cubic nickel in Fm-3m; revPBE; volume 11.1 Å³ per atom; vs measured: volume 10.94 Å³/atom (diffraction)
stannite-type SnFeAg2S4; PBE; magnetic moment 0.50 μB per atom
tetragonal VBiBa2O6 in P4/mmm; PBEsol; lattice constant a 4.208 Å; lattice constant c 8.242 Å; density 7.174 g/cm³; mean distance to the nearest neighbour 2.153 Å
hexagonal tungsten disulfide in P6_3/mmc, +3.6% isotropic strain within the (0001) plane; PET-OMat-S+D3(BJ) (machine-learned potential); volume 18.6 Å³ per atom; vs measured: unstrained WS2 (P63/mmc): volume 17.68 Å³/atom (diffraction)
double perovskite TiCa2SiO6, +3% isotropic strain within the (001) plane; PBE (remark: doubtful); hole mass (harmonic mean over directions) 1.103 m_e
tetragonal ordered W0.5Mo0.5O3 in P42_12; HSE06; calculated smallest direct gap 1.618 eV
tetragonal ordered Y3Ga0.5Al0.5C in P4/mmm; PBEsol; formation energy -0.49 eV per atom
GeSi4C5 in R3m, at 5 GPa; PBEsol; volume 10.7 Å³ per atom